| Crystal | Symmetry | Method | Remark | Result | lab value |
|---|---|---|---|---|---|
| cubic Mn3Bi2CaO11 | Pn-3, no. 201 | SCAN | the magnetic order is undecided | largest atomic moment 2.29 μB; magnetisation 0.44 T; size of the spin polarisation at Fermi level 100 % | - |
| triclinic Zn14CdMnGe16As24P8 | P1, no. 1 | r2SCAN meta-GGA | - | largest atomic moment 4.01 μB | - |
| orthorhombic Cu3OCl2 | Imm2, no. 44 | r2SCAN meta-GGA | - | largest atomic moment 0.36 μB; magnetisation 0.12 T; size of the spin polarisation at Fermi level 63 %; lead of parallel spins over the best other order 5 meV per magnetic atom | - |
| orthorhombic LaBa2CsGe4 | Pmmn, no. 59 | r2SCAN meta-GGA | the magnetic order is undecided | largest atomic moment 0.14 μB; magnetisation 0.04 T; size of the spin polarisation at Fermi level 22 % | - |
| orthorhombic V2CrTe3 | Cmcm, no. 63 | r²SCAN+rVV10 | the magnetic order is undecided | largest atomic moment 3.58 μB; magnetisation 0.00 T; size of the spin polarisation at Fermi level 0.00 % | - |
| monoclinic Al2Ni2KSbSi2O12 | C2, no. 5 | r²SCAN+U | - | largest atomic moment 1.70 μB; magnetisation 0.00 T; lead of parallel spins over the best other order -1 meV per magnetic atom | - |
| orthorhombic Mn2SiO4 | Pnma, no. 62 | r²SCAN+U | - | largest atomic moment 4.26 μB; magnetisation 0.00 T; lead of parallel spins over the best other order -23 meV per magnetic atom | ordered moment = 4.33 μB (tephroite, single crystal, for Mn, 20 K, M2 site, antiferromagnetic component, in applied magnetic field, polarized neutron diffraction) |
| tetragonal RuTi2Mg2 | I4/mmm, no. 139 | SCAN | - | largest atomic moment 0.62 μB; magnetisation 0.00 T; size of the spin polarisation at Fermi level 0.00 %; lead of parallel spins over the best other order -18 meV per magnetic atom | - |
| rhombohedral Ba6Cm2Mo3O18 | R-3, no. 148 | r²SCAN+U | the magnetic order is undecided | largest atomic moment 6.23 μB; magnetisation 0.36 T; lead of parallel spins over the best other order 0.0 meV per magnetic atom | - |
| trigonal ZrCr2Te4 | P-3m1, no. 164 | r²SCAN+rVV10 | - | largest atomic moment 3.30 μB; magnetisation 0.42 T; size of the spin polarisation at Fermi level 31 %; lead of parallel spins over the best other order 6 meV per magnetic atom | - |
| tetragonal V7CsO16 | P-4, no. 81 | r2SCAN meta-GGA | the magnetic order is undecided | largest atomic moment 0.79 μB; magnetisation 0.07 T; size of the spin polarisation at Fermi level 19 % | - |
| rhombohedral La3BaSb3 | R3c, no. 161 | r2SCAN meta-GGA | the magnetic order is undecided | largest atomic moment 0.14 μB; magnetisation 0.05 T; size of the spin polarisation at Fermi level 1 %; lead of parallel spins over the best other order 1 meV per magnetic atom | - |
| M'-type TaGdO4 | - | HSE06 hybrid DFT | the magnetic order is undecided | largest atomic moment 6.88 μB; magnetisation 0.00 T; lead of parallel spins over the best other order -1 meV per magnetic atom | TaGdO4 (C2/c): saturation moment per atom = 1.147 μB (powder, saturating magnetisation at 2 K and 9 T) |
| Y2AlCrO6 | P21/c | r²SCAN+U | the magnetic order is undecided | largest atomic moment 2.40 μB; magnetisation 0.00 T; lead of parallel spins over the best other order 0.0 meV per magnetic atom | - |
| L21 AlTaCo2 | - | r2SCAN meta-GGA | - | largest atomic moment 1.18 μB; magnetisation 0.45 T; size of the spin polarisation at Fermi level 100 %; lead of parallel spins over the best other order 132 meV per magnetic atom | ordered moment = 0.75 μB (for Co), saturation moment per atom = 0.375 μB |
| triclinic U5AuRb12Br36 | P-1, no. 2 | r²SCAN+U | the magnetic order is undecided | largest atomic moment 1.96 μB; magnetisation 0.05 T; lead of parallel spins over the best other order 0.0 meV per magnetic atom | - |
| MnSnAs2 | I-42d | r2SCAN meta-GGA | - | largest atomic moment 4.12 μB; magnetisation 0.00 T; lead of parallel spins over the best other order -96 meV per magnetic atom | - |
| hexagonal Ir2Co | P-6m2, no. 187 | r2SCAN meta-GGA | - | largest atomic moment 2.14 μB; magnetisation 0.00 T; size of the spin polarisation at Fermi level 0.00 %; lead of parallel spins over the best other order -11 meV per magnetic atom | - |
| Ca2Cu6Pt7AuO24 | P-1 | HSE06 hybrid DFT | - | largest atomic moment 0.73 μB; magnetisation 0.00 T | - |
| hexagonal Pd7Ca | P6_3/mmc, no. 194 | r2SCAN meta-GGA | the magnetic order is undecided | largest atomic moment 0.17 μB; magnetisation 0.10 T; size of the spin polarisation at Fermi level 34 %; lead of parallel spins over the best other order 1 meV per magnetic atom | - |
| tetragonal Co2Y2SrSi3O12 | I4_1/acd, no. 142 | r²SCAN+U | the magnetic order is undecided | largest atomic moment 2.63 μB; magnetisation 0.00 T; lead of parallel spins over the best other order -1 meV per magnetic atom | - |
| VAl | P4/mmm | r2SCAN meta-GGA | - | largest atomic moment 1.74 μB; magnetisation 0.00 T; size of the spin polarisation at Fermi level 0.00 %; lead of parallel spins over the best other order -45 meV per magnetic atom | - |
| tetragonal ordered ZrSe0.5S0.5 | P4_2/n, no. 86 | r2SCAN meta-GGA | the magnetic order is undecided | largest atomic moment 0.07 μB; magnetisation 0.05 T; size of the spin polarisation at Fermi level 1 %; lead of parallel spins over the best other order 2 meV per magnetic atom | - |
| orthorhombic Tc3CrTi2 | Cmmm, no. 65 | r2SCAN meta-GGA | - | largest atomic moment 0.52 μB; magnetisation 0.02 T; size of the spin polarisation at Fermi level 14 % | - |
| triclinic V9SiO25 | P-1, no. 2 | r²SCAN+U | the magnetic order is undecided | largest atomic moment 0.66 μB; magnetisation 0.03 T; lead of parallel spins over the best other order 0.0 meV per magnetic atom | - |
| triclinic Co7Li16Cs16BO32 | P1, no. 1 | HSE06 hybrid DFT | the magnetic order is undecided | largest atomic moment 3.04 μB; magnetisation 0.06 T; lead of parallel spins over the best other order -3 meV per magnetic atom | - |
| HoBeSi | P4/nmm | r2SCAN meta-GGA | 4f moments left out | largest atomic moment 0.18 μB; magnetisation 0.13 T; size of the spin polarisation at Fermi level 48 % | - |
| rhombohedral Co6Cu5O12 | R3m, no. 160 | r²SCAN+U+rVV10 | - | largest atomic moment 1.03 μB; size of the spin polarisation at Fermi level 4 % | - |
| orthorhombic VAl2S4 | Pnma, no. 62 | r²SCAN+rVV10 | - | largest atomic moment 2.37 μB; magnetisation 0.00 T; lead of parallel spins over the best other order -14 meV per magnetic atom | - |
| monoclinic FeCrTa2C3 | Cm, no. 8 | r2SCAN meta-GGA | - | largest atomic moment 2.36 μB; magnetisation 0.00 T; size of the spin polarisation at Fermi level 0.00 %; lead of parallel spins over the best other order -79 meV per magnetic atom | - |
| CaCrO3 | Pnma | r²SCAN+U | - | largest atomic moment 1.63 μB; magnetisation 0.00 T; lead of parallel spins over the best other order -27 meV per magnetic atom | ordered moment = 1.2 μB (perovskite, for Cr, quoted experimental value) |
| triclinic U5HgRb12Br36 | P-1, no. 2 | r²SCAN+U | the magnetic order is undecided | largest atomic moment 1.95 μB; magnetisation 0.05 T; lead of parallel spins over the best other order 0.0 meV per magnetic atom | - |